{"compound": "HfRuTe", "space_group": "#216", "method": "r2SCAN meta-GGA", "formation enthalpy [eV/atom]": -0.72}
{"compound": "Pd₃Te", "space_group": "#225", "method": "r2SCAN meta-GGA", "Pd 4d PDOS per atom integrated over occupied states": 9.4, "mean energy of the filled palladium 4d states measured from the Fermi level [eV]": -2.66, "Te 5s PDOS per atom integrated over occupied states": 1.8, "mean energy of the filled tellurium 5s states measured from the Fermi level [eV]": -12.23, "Te 5p PDOS per atom integrated over occupied states": 3.9, "mean energy of the filled tellurium 5p states measured from the Fermi level [eV]": -5.02}
{"compound": "tetragonal tungsten bronze K₂CeNb₅O₁₅", "method": "r2SCAN+U", "nearest-neighbour Nb–O distance [Å]": 1.90, "nearest-neighbour Ce–O distance [Å]": 2.62, "nearest-neighbour K–O distance [Å]": 2.81}
{"compound": "Sr3Mg2Sn4", "space_group": "C2/m", "method": "r2SCAN meta-GGA", "mean atoms-in-molecules (AIM) basin volume for Sr [Å³]": 21.9, "mean atoms-in-molecules (AIM) basin volume for Mg [Å³]": 8.7, "mean atoms-in-molecules (AIM) basin volume for Sn [Å³]": 48.4}
{"compound": "Cs₄Cu₂BiAs", "space_group": "#38", "method": "r2SCAN+rVV10", "hole effective mass along the b axis [m_0]": 1.4, "a-axis hole effective mass [m_0]": 2.3, "c-axis hole effective mass [m_0]": 3.7}
{"compound": "Sc₂RhSn", "space_group": "#123", "method": "r2SCAN meta-GGA", "free-carrier plasma frequency [eV]": 4.02, "rms Fermi velocity ⟨v_F²⟩^(1/2) [×10⁵ m/s]": 4.94, "interconnect figure of merit ρλ [×10⁻¹⁶ Ω m²]": 16.1, "min. plasma freq. [eV]": 3.86, "ωp,max [eV]": 4.31, "ρλ along the most favorable axis [×10⁻¹⁶ Ω m²]": 14.5}
{"compound": "NbWNi₆", "space_group": "#25", "method": "r2SCAN meta-GGA", "mean atoms-in-molecules (AIM) basin volume for Nb [Å³]": 12.2, "mean atoms-in-molecules (AIM) basin volume for W [Å³]": 13.7, "mean atoms-in-molecules (AIM) basin volume for Ni [Å³]": 11.4}
{"compound": "CsTlBr4", "space_group": "P212121", "method": "r2SCAN+rVV10", "dE_g/dP [meV/GPa]": -185, "calculated change in band gap per unit volumetric strain [eV]": 2.16, "calculated derivative of the smallest direct gap with respect to ln V [eV]": 2.16, "B [GPa]": 11.7}
{"compound": "Hf₂Co₃Ga", "space_group": "#194", "method": "r2SCAN meta-GGA", "formation enthalpy [eV/atom]": -0.37}
{"compound": "TlOCl", "space_group": "Pmmn", "method": "r2SCAN+rVV10 shifted to the HSE06 gap", "calculated absorption threshold measured from the band-gap energy [eV]": 0.65, "direct absorption edge (α = 10 μm⁻¹) [eV]": 2.95, "α_direct at λ = 589 nm [per μm]": 0.00, "ideal solar cell efficiency η (thickness L = 0.5 μm, direct absorption) [%]": 9.6}
{"compound": "La₅InGe₂", "space_group": "#140", "method": "r2SCAN meta-GGA", "PDOS(EF) of lanthanum 5d orbitals per eV per atom of La": 0.97, "PDOS(EF) of lanthanum 4f orbitals per eV per atom of La": 0.085, "PDOS(EF) of indium 5s orbitals per eV per atom of In": 0.012, "PDOS(EF) of indium 5p orbitals per eV per atom of In": 0.36, "PDOS(EF) of germanium 4s orbitals per eV per atom of Ge": 0.020, "PDOS(EF) of germanium 4p orbitals per eV per atom of Ge": 0.22}
{"compound": "NaSc(SeO3)2", "space_group": "Pnma", "measured": "optical gap 5.5 eV (298 K, UV-vis diffuse reflectance)", "method": "HSE06 hybrid DFT", "calculated band gap [eV]": 5.37}